barium yttrium tantalate (space group C2/m, No. 12), on the lattice of Ba2LaTaO6 by vdW-DF-cx => computed E_gap 3.27 eV [measured: unstrained Ba2YTaO6 (Fm-3m): band gap 4.6 eV (powder, diffuse reflectance)]
BC8 silicon, at 8 GPa by DFT-r2SCAN => computed E_gap 0.00 eV [measured: Si (Ia-3) at ambient pressure: band gap 0.03 eV (far-infrared transmission)]
KLi₂Bi (space group Pmmn, No. 59) by RS-DDH => computed E_gap 0.93 eV
V₂Ru₂CoPt₃ (space group Fmmm, No. 69) by DFT-HSE06 => computed E_gap 0.00 eV
Sr₄Ta₂O₉ (space group P6₃/m, No. 176), on the lattice of Ca4Ta2O9 by DFT-HSE06 => computed E_gap 6.16 eV [measured: unstrained Sr4Ta2O9 (cubic): band gap 4.81 eV (powder)]
Cd₄HgS₄Te (space group Imm2, No. 44) by TPSS => computed E_gap 0.43 eV
Y₂Se₂Te (space group Immm, No. 71) by r²SCAN+SOC => computed E_gap 1.70 eV
zircon-type LuVO4 (space group I41/amd), +1% uniaxial strain along [110] by DFT-HSE06 => computed E_gap 4.48 eV [measured: unstrained LuVO4 (I41/amd): band gap 3.76 eV (optical absorption)]
ScMnAu4 (space group P4/mmm) by DFT (LDA) => computed E_gap 0.00 eV
MoPd3 (space group R-3m) by r²SCAN+rVV10 => computed E_gap 0.00 eV
hexagonal sodium antimonide (space group P6₃/mmc, No. 194), at 8 GPa by WC => computed E_gap 1.09 eV [measured: Na3Sb (hexagonal, Na3As type, P63/mmc): band gap 1.1 eV (n-type)]
RbLiGa₂S₄ (space group I-4, No. 82), +1% biaxial strain in the (100) plane by DFT-HSE06 => computed E_gap 3.49 eV
Sc₃In₃TiSe₈ (space group R-3m, No. 166) by HLE16 => computed E_gap 0.00 eV
magnesium metasilicate (space group C2/m, No. 12), +2.4% biaxial strain in the (001) plane by vdW-DF3-opt1 => computed E_gap 4.38 eV [measured: unstrained MgSiO3 (enstatite, Pbca): band gap 8.8 eV (300 K, normal-incidence specular reflectance)]
CeZrPd₂Sb₂ (space group C2/m, No. 12), +3% uniaxial strain along [11-20] by DFT-HSE06 => computed E_gap 0.00 eV
Zn₆S₄SeTe (space group P3m1, No. 156) by LC-ωPBE => computed E_gap 5.89 eV